Simulation summary

1. AlNi6Ti (space group Pmm2): PBEsol+SOC calculated bandgap energy 0.00 eV
2. PdNb2S4 (space group C2/m): r2SCAN calculated bandgap energy 0.00 eV
3. SbInO3 (space group Pnma), +1.2% shear strain between [010] and [001]: BEEF-vdW calculated bandgap energy 1.88 eV
4. Cd2MgSSe2 (space group Imm2): vdW-DF2 calculated bandgap energy 0.92 eV
5. Ga4CoIrSc2 (space group Amm2), +2% biaxial strain in the (001) plane: WC calculated bandgap energy 0.00 eV
6. AsNS2F6 (space group C2/m), at 4 GPa: r2SCAN+D3(BJ) calculated bandgap energy 2.29 eV
7. NaClF (space group I4/mmm): HSEsol calculated bandgap energy 3.49 eV
8. Ni2Fe3 (space group P4/mmm), +1.6% uniaxial strain along [100], other dimensions held: HSE06 calculated bandgap energy 0.00 eV
9. In3Se2S (space group P3m1): M08-HX calculated bandgap energy 3.35 eV
10. CdNi6Mn (space group P-6m2): PBEsol calculated bandgap energy 0.00 eV
11. Ga3Se3S (space group R-3m): TM calculated bandgap energy 0.00 eV
12. Y4Sr3O9 (space group R3): r2SCAN calculated bandgap energy 4.24 eV
13. rocksalt CdTe (space group Fm-3m), +1.5% biaxial strain in the (110) plane, other dimensions held: MS-B86bl calculated bandgap energy 0.00 eV; vs experiment: unstrained CdTe (phase not stated): band gap 1.5 eV (unstressed)
14. Zr2TiV2N5 (space group R3m), +1.5% uniaxial strain along [0001]: SG4 calculated bandgap energy 0.00 eV
15. In5P2As3 (space group I-4m2), +1.6% biaxial strain in the (110) plane, other dimensions held: HSE06 calculated bandgap energy 0.53 eV; vs experiment: In5P2As3 (alloy, F-43m): band gap 0.79 eV (film, 77 K, photoluminescence)
16. Hf2Ti4PtSb (space group Pm): HSE06 calculated bandgap energy 0.00 eV
17. Cd5SnSeTe5 (space group Pm), on the lattice of SnGe5SeTe5: PBEsol calculated bandgap energy 0.00 eV
18. PtNi2CuAl4 (space group P4mm): HSE06 calculated bandgap energy 0.00 eV
19. Mg3PN3 (space group P63/mmc), at 1.5 GPa: HSE06 calculated bandgap energy 0.00 eV
20. C22H10Cl4N2 (space group P-1), at 6 GPa: sX-LDA calculated bandgap energy 1.54 eV
21. Ni5Fe (space group P4/mmm), +2% biaxial strain in the (001) plane: HSEsol calculated bandgap energy 0.00 eV
22. LaSe2 (space group P4/nmm): HSE06 calculated bandgap energy 0.00 eV; vs experiment: LaSe2 (P21/c): band gap 1.06 eV (film, optical transmission)
23. C6H12N2S4 (space group P-1): HSE06+D3(BJ) calculated bandgap energy 1.34 eV
24. B11 AuTi (space group P4/nmm), -2% biaxial strain in the (001) plane: LDA calculated bandgap energy 0.00 eV
25. wurtzite-stannite HgCu2GeS4, +2.25% biaxial strain in the (010) plane: HSE06 calculated bandgap energy 1.15 eV; vs experiment: unstrained HgCu2GeS4 (high-temperature orthorhombic, Pmn21): band gap 1.6 eV
26. HfSiC2 (space group R3m), +2.25% uniaxial strain along [0001], other dimensions held: HSE06 calculated bandgap energy 1.27 eV
27. SnIn7Au4Rh2 (space group Pm): HSE06 calculated bandgap energy 0.00 eV
28. MnPdSeS3 (space group Cm), -0.8% uniaxial strain along [010]: HSE06 calculated bandgap energy 0.00 eV
29. ZnGeP2 (space group Fdd2): sX-LDA calculated bandgap energy 1.59 eV; vs experiment: ZnGeP2 (chalcopyrite, I-42d): band gap 2.2 eV (298 K)
30. InMg6Ba2 (space group P-3m1): WC calculated bandgap energy 0.00 eV
31. PtSnZrS6 (space group P3m1): ωB97X calculated bandgap energy 5.82 eV
32. MgSbS2I (space group C2/m), on the lattice of MgSbSe2I: HSE06 calculated bandgap energy 1.82 eV